DFT results

According to PBE, AuAsO2 (space group P4mm) has a heat of formation of -0.1 eV atom⁻¹.

At the r2SCAN level, NiCu (space group P-6m2) (remark: doubtful) shows a Fermi velocity averaged over the Fermi surface of 4.126 10⁵ m/s.

Experiment gives Sb2Te3 (rhombohedral layered tetradymite type, R-3m) a highest zone-centre phonon of 165.3 cm⁻¹ (single crystal, 300 K, Raman spectroscopy). At the SevenNet-l3i5+D3(BJ) (machine-learned potential) level, Sb2Te3 (space group Pnma) (remark: without LO-TO splitting) shows a highest optical phonon frequency at Γ of 152 1/cm.

According to Tersoff (force field), SiGe (space group P63mc) (-3% biaxial strain in the (11-20) plane) has an E_strained − E_unstrained of 23.09 meV atom⁻¹ and a mean in-plane stress (negative in compression) of -6.012 GPa.